| Crystal | Symmetry | Case | Method | Remark | Maximum zone-center phonon frequency (no LO-TO splitting) [cm-1] | measured |
|---|---|---|---|---|---|---|
| antifluorite SnMg2 | No. 225 | P = 3 GPa | DFT-r2SCAN | without LO-TO splitting | 244 | SnMg2 (antifluorite, Fm-3m) at ambient pressure: highest zone-centre phonon 221 cm⁻¹ (ceramic, 300 K, Raman spectroscopy) |
| ZnO | F-43m | +2.4% biaxial strain in the (001) plane, other dimensions held | Tersoff (force field) | without LO-TO splitting | 651 | ZnO (P63mc): highest zone-centre phonon 552 cm⁻¹ (the silent B1 mode, at 10 K, by inelastic neutron scattering, on a single crystal) |
| cubic NaI | No. 225 | - | DFT-PBEsol | without LO-TO splitting | 119 | NaI (Fm-3m): highest zone-centre phonon 115 cm⁻¹ (film, far-infrared transmission) |
| tetragonal Cu2AgIr | No. 119 | - | DFT-PBEsol | without LO-TO splitting | 223 | - |